First-principles data

When PbSiP2 in I-42d (on the lattice of CdSiP2) is calculated with GGA-PBEsol, the DOS within ~0.2 eV of E_F is 0.302 states/eV per atom.
We ran r²SCAN on InTi4O2S in P-6m2 (remark: doubtful: the average over energy may be far from the value at the Fermi level itself, and can even change the other way) and found that its DOS within ~0.2 eV of E_F is 0.650 states/eV per atom.
We ran GGA-PBEsol on Ag2BC2 in I4/mmm and found that its DOS within ~0.2 eV of E_F is 0.345 states/eV per atom, its elastic stiffness c11 is 186.6 GPa, its elastic stiffness c12 is 152.6 GPa, its elastic stiffness c13 is 42.02 GPa, its elastic stiffness c33 is 87.68 GPa and its elastic stiffness c44 is -2.89 GPa.
We ran WC on YBaB2O6 in R-3 (remark: doubtful: the average over energy may be far from the value at the Fermi level itself, and can even change the other way) and found that its DOS within ~0.2 eV of E_F is 0.856 states/eV per atom.
When PtTe2 in P-3m1 (+2.25% shear strain between [1-100] and [11-20]) is calculated with r2SCAN+SOC, the DOS within ~0.2 eV of E_F is 0.388 states/eV per atom, the ⟨v_F⟩ is 4.864 10⁵ m/s, the strain energy per atom is 2.009 meV per atom and the shearing stress is 1.094 GPa.
We ran WC on CdCu6Si in P-6m2 and found that its DOS within ~0.2 eV of E_F is 0.316 states/eV per atom.
When SnCu5 in R32 is calculated with AM05, the DOS within ~0.2 eV of E_F is 0.289 states/eV per atom.
We ran r2SCAN+rVV10+SOC on PtZn2 in P-3m1 (on the lattice of PtAu2) and found that its DOS within ~0.2 eV of E_F is 0.452 states/eV per atom and its ⟨v_F⟩ is 7.464 10⁵ m/s.
When NiRaBr6 in R-3m is calculated with r²SCAN, the DOS within ~0.2 eV of E_F is 0.340 states/eV per atom.
When Fe3As2 in P-3m1 (on the lattice of Ru3As2) is calculated with PBEsol+SOC (remark: doubtful), the DOS within ~0.2 eV of E_F is 1.075 states/eV per atom, the maximum site-projected spin moment is 2.320 μ_B and the maximum magnitude of the site-projected orbital moment is 0.077 μ_B.
When TaWNb2P4 in Fmm2 is calculated with MS0, the DOS within ~0.2 eV of E_F is 0.300 states/eV per atom.
When ZnBa3O in Pm-3m is calculated with LDA (VWN), the DOS within ~0.2 eV of E_F is 1.060 states/eV per atom.
Measurements on unstrained MnGaGe (Cu2Sb type, P4/nmm) find an ordered moment of 1.66 μB (for Mn, M(I) site). We ran MS-PBEl on MnGaGe in P4/nmm (-3.6% biaxial strain in the (100) plane) and found that its DOS within ~0.2 eV of E_F is 0.357 states/eV per atom, its spin polarization P close to the Fermi level is -11.34 % and its maximum site-projected spin moment is 1.977 μ_B.
As measured, Bi2Mn2Ca (trigonal CaAl2Si2-type, P-3m1) at ambient pressure has an ordered moment of 3.85 μB (for Mn, neutron diffraction). When Bi2Mn2Ca in I4/mmm (at 0.5 GPa) is calculated with PBEsol+SOC, the DOS within ~0.2 eV of E_F is 0.257 states/eV per atom, the maximum site-projected spin moment is 3.774 μ_B and the maximum magnitude of the site-projected orbital moment is 0.091 μ_B.
Experiment gives ZrN (Fm-3m) a plasma energy of 8.07 eV (at room temperature, by spectroscopic ellipsometry, on an epitaxial film) and a plasma energy of 8.08 eV (film, Drude-Lorentz fit to a published dielectric function). When rock-salt ZrN in Fm-3m (+1.2% uniaxial strain along [001]) is calculated with GGA-PBEsol, the DOS within ~0.2 eV of E_F is 0.330 states/eV per atom, the ⟨v_F⟩ is 10.17 10⁵ m/s, the unscreened plasma energy averaged over polarisation directions is 8.854 eV, the ω_p (basal plane) is 8.891 eV, the bare c-axis plasma frequency ω_p,c is 8.779 eV and the (ρλ)_avg over directions is 6.645 10⁻¹⁶ Ω m².
We ran r2SCAN+SOC on SnGe5Pb2 in R3m and found that its DOS within ~0.2 eV of E_F is 0.297 states/eV per atom.
We ran GGA-PBEsol on Cu2AuPd5 in I4/mmm and found that its DOS within ~0.2 eV of E_F is 0.895 states/eV per atom, its G_H is 54.31 GPa, its polycrystalline Young's modulus (Hill) is 148.8 GPa, its elastic stiffness c11 is 284.2 GPa, its elastic stiffness c12 is 117.2 GPa and its elastic stiffness c13 is 171.2 GPa.
We ran r²SCAN on LiZr2S4 in P2/m and found that its DOS within ~0.2 eV of E_F is 0.345 states/eV per atom.
When ZnAgAu2Sc2Mg2 in P-4m2 is calculated with rVV10, the DOS within ~0.2 eV of E_F is 0.614 states/eV per atom.
When cobalt carbodiimide in P63/mmc (-1% biaxial strain in the (0001) plane) is calculated with optB86b-vdW, the DOS within ~0.2 eV of E_F is 0.362 states/eV per atom, the strain energy per atom is 1.551 meV per atom and the ⟨σ_∥⟩ (tension positive) is -2.485 GPa.
Measurements on BiFeO3 (R3c) find an ordered moment of 3.9 μB (for Fe, give or take 0.2, including the spin that spreads onto neighbouring oxygen, at 5 K, by inelastic neutron scattering, on a single crystal). We ran GGA-PBEsol on BiFeO3 in R-3c and found that its DOS within ~0.2 eV of E_F is 0.601 states/eV per atom, its spin polarization P close to the Fermi level is -67.02 % and its maximum site-projected spin moment is 2.649 μ_B.
We ran SCAN on Hf4Mg2CN in P-3m1 and found that its DOS within ~0.2 eV of E_F is 0.510 states/eV per atom.
When Mo4ZrHf in F-43m is calculated with EV93, the DOS within ~0.2 eV of E_F is 0.539 states/eV per atom.
When CuNiCo in P4mm is calculated with GGA-PBEsol, the DOS within ~0.2 eV of E_F is 1.061 states/eV per atom, the spin polarization P close to the Fermi level is -64.44 %, the G_H is 88.53 GPa, the polycrystalline Young's modulus (Hill) is 232.8 GPa, the elastic stiffness c11 is 366.7 GPa and the elastic stiffness c12 is 102.4 GPa.